Computed values

1. monoclinic Ti2HfMoC4 (P2/m), at the lattice parameters of Ti2WMoC4: LAK average DOS within approximately ±0.2 eV of the Fermi level 0.326 states/eV per atom
2. tetragonal CaAl4 (I4/mmm): DFT-LDA average DOS within approximately ±0.2 eV of the Fermi level 0.341 states/eV per atom
3. tetragonal TiTa2Ir (P4_2/mmc): DFT-LDA average DOS within approximately ±0.2 eV of the Fermi level 0.690 states/eV per atom
4. tetragonal NbSiP (P4/nmm): r2SCAN meta-GGA average DOS within approximately ±0.2 eV of the Fermi level 0.224 states/eV per atom
5. SrIrFeB2 (I-4m2): DFT (PBEsol) average DOS within approximately ±0.2 eV of the Fermi level 0.689 states/eV per atom, spin polarization P close to the Fermi level -38.15 %, isotropic shear modulus μ (Hill approximation) 55.75 GPa, polycrystalline Young's modulus (Hill) 139.8 GPa, elastic constant C11 211.6 GPa, elastic constant C12 62.32 GPa
6. tetragonal SrAuCuGe2 (I-4m2), +2.25% equibiaxial strain in (001), other strain components zero: DFT-LDA average DOS within approximately ±0.2 eV of the Fermi level 0.316 states/eV per atom, energy relative to the unstrained structure 9.956 meV/atom, average in-plane normal stress (+ tensile, − compressive) 3.898 GPa
7. cubic ScRhCuMg (F-43m): DFT (PBEsol) average DOS within approximately ±0.2 eV of the Fermi level 0.634 states/eV per atom, mean magnitude of the group velocity on the Fermi surface 4.908 10⁵ m/s, isotropic shear modulus μ (Hill approximation) 35.46 GPa, polycrystalline Young's modulus (Hill) 96.25 GPa, elastic constant C11 136.4 GPa, elastic constant C12 100.1 GPa
8. tetragonal V4WRu (P4/mmm): TPSS average DOS within approximately ±0.2 eV of the Fermi level 0.603 states/eV per atom
9. Zr4C5 (I4/m): HSE06 hybrid DFT average DOS within approximately ±0.2 eV of the Fermi level 0.341 states/eV per atom
10. Cu3Au-type TiIr3, +2% equibiaxial strain in (001), other strain components zero: DFT-LDA average DOS within approximately ±0.2 eV of the Fermi level 0.691 states/eV per atom, mean magnitude of the group velocity on the Fermi surface 4.838 10⁵ m/s, energy relative to the unstrained structure 24.88 meV/atom, average in-plane normal stress (+ tensile, − compressive) 13.71 GPa
11. CuFeSb (P4/nmm): HISS average DOS within approximately ±0.2 eV of the Fermi level 0.206 states/eV per atom, spin polarization P close to the Fermi level 21.69 %, max. atomic spin moment ms 3.077 μ_B [measured: ordered moment = 1.5 μB (for Fe, neutron powder diffraction)]
12. cubic Na2Rh (Fm-3m): optB88-vdW average DOS within approximately ±0.2 eV of the Fermi level 2.070 states/eV per atom, mean magnitude of the group velocity on the Fermi surface 1.179 10⁵ m/s, spin polarization P close to the Fermi level -70.63 %, elastic constant C11 31.21 GPa, elastic constant C12 20.15 GPa, elastic constant C44 -0.50 GPa